Q: What does DFT (PBEsol) give for a (001) slab of RhO2 (rhodium dioxide) [P42/mnm, No. 136] (6.2 Å film)?
A: The ionization potential (IP) is 5.55 eV.

Q: What does PET-OMAD-S (machine-learned potential) give for the B1 zinc oxide (001) surface (10.8 Å film)?
A: The surface energy per unit area is 0.69 J m⁻².

Task: estimate the optB88-vdW result for the fergusonite yttrium niobate (110) surface (4.8 Å film).
Answer: electron affinity χ 2.57 eV

Q: What does DFT (PBEsol) give for an ultrathin sheet of molybdenum rhenium sulfide (MoReS4)?
A: The WF is 4.50 eV.

Task: estimate the HSE06@PBE result for MoSeTe [P-3m1, No. 164].
Answer: computed min. direct gap 1.729 eV

Task: estimate the PBE+D3 result for a (110) slab of beta-brass (CuZn) [Pm-3m, No. 221] (12.3 Å film) (remark: doubtful: it includes the strain energy of another functional's geometry).
Answer: surface energy per unit area 1.76 J m⁻²

Task: estimate the HSE06@PBE result for the SiGe (110) surface [C2/c, No. 15] (9.9 Å film, hydrogen-capped).
Answer: computed bandgap 1.95 eV
In experiments on Si0.5Ge0.5 (alloy, amorphous), the optical gap is 1.43 eV (film, hydrogenated a-Si,Ge:H, about 50 at.% Ge, magnetron sputtered, Tauc plot).

Task: estimate the DFT (PBEsol) result for platinum nickel silicide (PtNiSi2) [Pmn21, No. 31].
Answer: a-axis length 3.497 Å, b 5.341 Å, lattice parameter c 5.758 Å, theoretical density 9.570 g/cc, average distance from each atom to its closest neighbor 2.345 Å and minimum nearest-neighbour distance 2.342 Å

Q: What does r2SCAN meta-GGA give for GeSi3O8 [C2, No. 5]?
A: The computed bandgap is 5.54 eV.

Task: estimate the DFT (PBEsol) result for a neutral Y vacancy in AgYO2 [P63/mmc] (32-atom cell, from the pure elements).
Answer: defect formation energy 12.83 eV

Q: What does r2SCAN meta-GGA give for a Bi dopant on a Ge site (BiGe) in GeSi7 [P3m1, No. 156] (1 in 4)?
A: The energy of substitution is 1.87 eV.

Task: estimate the PBE+D4 result for Ga3AlAs3Sb [P3m1] (remark: doubtful: it includes the strain energy of another functional's geometry).
Answer: E_f -0.24 eV/atom

Q: What does DFT (PBEsol) give for the GaAl2P2N (100) surface [Imm2, No. 44] (5.4 Å film)?
A: The average distance from each atom to its closest neighbor is 2.119 Å, the film thickness (nucleus to nucleus) is 4.336 Å and the minimum nearest-neighbour distance is 1.877 Å.

Task: estimate the DFT (PBEsol) result for a Hg dopant on a Cu site (HgCu) in half-Heusler MgCuSb (1 in 8).
Answer: a-axis length 6.247 Å, ⟨d⟩ from the doped site to its 8 NNs 2.838 Å and per-atom volume change ΔV/V0 4.000 %

Task: estimate the DFT (PBE) result for a (11-20) slab of magnesium zinc oxide (MgZnO2) [P3m1, No. 156] (9.9 Å film).
Answer: ionization potential (IP) 5.77 eV

Q: What does r2SCAN meta-GGA give for Ta2WPtSi2Ge2 [Pm, No. 6]?
A: The average DOS within approximately ±0.4 eV of the Fermi level is 0.565 states/eV per atom.

Task: estimate the PBE+D3(BJ) result for a sheet of BiSbSeTe2 [C2/m] (1 layer).
Answer: ionization potential (IP) 5.12 eV

Task: estimate the DFT (PBEsol) result for the neutral Cr vacancy (VCr) in molybdenum chromium carbide (MoCrC2) [P-3m1, No. 164] (36-atom cell, from the pure elements).
Answer: defect formation energy 5.82 eV

Q: What does PET-OMAD-S (machine-learned potential) give for neutral antisite W on the Se sublattice (WSe) in WMoSeTe3 [P3m1, No. 156] (24-atom cell, from the pure elements) (remark: doubtful: it includes the strain energy of another functional's geometry)?
A: The defect formation energy is 5.41 eV.

Task: estimate the PBEsol+D3(BJ) result for the (010) surface of In3PAsSb [Imm2] (6.5 Å film).
Answer: ionization potential (IP) 4.64 eV

Task: estimate the DFT (PBEsol) result for neutral antisite Pt on the Li sublattice (PtLi) in lithium platinum fluoride (LiPtF6) [R-3, No. 148] (32-atom cell).
Answer: average outward relaxation of the first-neighbor shell around the defect 0.016 Å and largest displacement of a host atom 0.157 Å

Task: estimate the r2SCAN meta-GGA result for lanthanum rhodium germanide (LaRhGe3) [I4mm, No. 107].
Answer: average DOS within approximately ±0.2 eV of the Fermi level 0.320 states/eV per atom

Task: estimate the r2SCAN meta-GGA result for a (11-20) slab of beryllium zirconium boride (BeZrB) [P-6m2, No. 187] (6.8 Å film).
Answer: surface energy per unit area 3.00 J m⁻²

Q: What does DFT (PBEsol) give for CsCl-type ScCd?
A: The average DOS within approximately ±0.2 eV of the Fermi level is 1.059 states/eV per atom and the ⟨vF⟩ is 3.343 10⁵ m/s.

Task: estimate the r2SCAN+D3(BJ) result for Zn substituting for Al in In3AlN4 [Pm] (1 in 4).
Answer: energy of substitution 4.26 eV

Task: estimate the DFT-LDA result for alpha-tin monoxide [P4/nmm, No. 129].
Answer: average volume per atom 16.7 Å3/atom
Experiment gives it a volume of 17.48 Å³/atom (diffraction).

Q: What does HSE06 hybrid DFT give for a (11-20) slab of ZnGeN2 (zinc germanium nitride) [P3m1, No. 156] (9.6 Å film)?
A: The ionization potential (IP) is 5.85 eV.

Task: estimate the r2SCAN meta-GGA result for the neutral C vacancy (VC) in Sr2Sc2CAs2 [P-6m2, No. 187] (28-atom cell).
Answer: average DOS within approximately ±0.4 eV of the Fermi level 0.401 states/eV per atom

Q: What does PBE+D3(BJ) give for NbMo3Te8 [Pm]?
A: The average DOS within approximately ±0.4 eV of the Fermi level is 0.348 states/eV per atom.

Q: What does r2SCAN meta-GGA give for PbSiGe18 [Pm, No. 6] (remark: doubtful: it includes the strain energy of another functional's geometry)?
A: The ΔH_mix relative to SiGe9 (R3m) and PbGe9 (R3m) is 0.108 meV/atom.

Task: estimate the DFT (PBE) result for an ultrathin sheet of Pb2Sn2Se5S.
Answer: computed bandgap 0.00 eV

Task: estimate the r2SCAN meta-GGA result for a (100) slab of ThOS (thorium oxysulfide) [P4/nmm, No. 129] (7.9 Å film).
Answer: average distance from each atom to its closest neighbor 2.483 Å, film thickness (nucleus to nucleus) 6.084 Å and minimum nearest-neighbour distance 2.237 Å